formula & symmetry & case & method & volume [Å³/atom] & expt. \\
\hline
rocksalt PbTe & Fm$\bar{3}$m, cubic & 0.5 GPa & RPBE & 36 & PbTe (Fm-3m) at ambient pressure: volume = 33.61 Å³/atom (298 K, diffraction) \\
MgZnO2 & P3m1 & - & PW91 & 12 & - \\